[rigid-ion Morse (force field)] tetragonal O4 Sn1 Ti1 (#109): volume = 11.2 Å³/atom
[r²SCAN] hexagonal Ca1 Pb2 (#194): volume = 32.2 Å³/atom
[PBEsol] GeSiSb2O (Cc), -2% uniaxial strain along [001]: volume = 22.8 Å³/atom
[SevenNet-l3i5 (machine-learned potential)] CuO (P42/mmc), +2.4% biaxial strain in the (001) plane: volume = 11.5 Å³/atom; vs experiment: unstrained CuO (C2/c): volume 10.13 Å³/atom (diffraction)
[PBE] W3N8 (Cmmm): volume = 12.3 Å³/atom
[r²SCAN] tetragonal Al2 Lu1 O6 Y1 (#123), at 4 GPa: volume = 9.6 Å³/atom
[PBE] tetragonal Ge5 Si4 Sn1 (#119): volume = 23.4 Å³/atom
[PBE] orthorhombic Ge1 Mn1 O4 (#65), (001)-plane biaxial strain: -1%: volume = 9.5 Å³/atom
[LDA+U] rutile titania: volume = 10.4 Å³/atom; vs experiment: volume 10.41 Å³/atom (diffraction)
[RPBE] 4H-zinc(II) selenide: volume = 24.5 Å³/atom; vs experiment: ZnSe (F-43m): volume 22.76 Å³/atom (diffraction)
[r²SCAN] Sc3InN4 (C2/m), C2/m order with 42% unlike pairs: volume = 11.7 Å³/atom
[MACE-MPA-0 (machine-learned potential)] SnGeSi2O8 (Cmmm), -0.8% biaxial strain in the (001) plane: volume = 9.4 Å³/atom
[Stillinger-Weber (force field)] HgZnSTe (R3m), at 2 GPa: volume = 25.9 Å³/atom
[SevenNet-l3i5 (machine-learned potential)] rhombohedral Bi2 Fe1 O6 Ru1 (#146), -3% [0001] uniaxial strain: volume = 12.6 Å³/atom
[PBEsol] orthorhombic Cu2 Mn1 Sn1 (#63), (100)-plane biaxial strain: -1.5%: volume = 14.0 Å³/atom; vs experiment: unstrained Cu2 Mn1 Sn1 (Fm-3m): volume 14.72 Å³/atom (diffraction)
[rev-vdW-DF2] In2SeS (P-6m2), -1% biaxial strain in the (0001) plane: volume = 28.0 Å³/atom